Calculations on calcite-type nitrate of soda (+1.5% biaxial strain parallel to (0001), zero out-of-plane strain) with DFT-PBE yield a calculated Eg^dir of 3.268 eV.

Calculations on BaSrO2 in R-3m (-1.2% biaxial strain in the (11-20) plane) with DFT-PBEsol yield a calculated Eg^dir of 2.417 eV.

With PBE0@PBE, we obtain for monoclinic zirconium(IV) silicate (ZrSiO₄) in P2/c (P = 6 GPa) a calculated Eg^dir of 6.574 eV.

With HSE06@PBE, we obtain for orthorhombic tridymite (SiO2) in C2221 (-2.4% uniaxial strain along [100]) a calculated Eg^dir of 7.402 eV. In the lab, unstrained SiO2 (P42/mnm) shows an optical gap of 8.75 eV (single crystal, 290 K, optical absorption threshold).

Calculations on trigonal ordered GaP₀.₅As₀.₅ in P3m1 (-3% (101̄0) biaxial strain) with DFT-PBEsol yield a calculated Eg^dir of 0.483 eV. Experimentally, GaP0.5As0.5 (alloy, F-43m) has a smallest direct gap of 2.04 eV (polycrystal, 1e+17 carriers per cm³, 300 K, electroreflectance).

Calculations on orthorhombic stannous sulfide (SnS) in Pnma (-2.4% biaxial strain parallel to (010), zero out-of-plane strain) with GW (G0W0 from PBE) (remark: doubtful: the k-points may have missed a band edge, or a crossing of bands) yield a calculated Eg^dir of 1.095 eV. Experiment gives unstrained SnS (alpha-SnS, orthorhombic Pnma) a smallest direct gap of 1.39 eV (single crystal, 27 K, spectroscopic ellipsometry).

Calculations on cubic Ca₆TiO₈ in Fm3̄m with DFT-PBE yield a calculated Eg^dir of 3.504 eV.

Calculations on CrSi2 in P6422 with rSCAN yield a calculated Eg^dir of 0.752 eV. Experimentally, it has a smallest direct gap of 0.67 eV (optical absorption).

With WC, we obtain for OI-hafnium(IV) oxide a calculated Eg^dir of 3.967 eV. In the lab, HfO2 (monoclinic, P21/c) shows a smallest direct gap of 5.61 eV (powder, 300 K, diffuse reflectance).

With HSEsol, we obtain for tetragonal KCuO in I4/mmm a calculated Eg^dir of 2.913 eV.

Calculations on rhombohedral Ag₂Ge₂O₃ in R3̄m (P = 6 GPa) with DFT-PBEsol yield a calculated Eg^dir of 0.690 eV.

With DFT-r2SCAN, we obtain for rock-salt strontium monoselenide in Fm3̄m a calculated Eg^dir of 3.235 eV. As measured, it has a smallest direct gap of 4.47 eV (NaCl structure, 2 K, at X).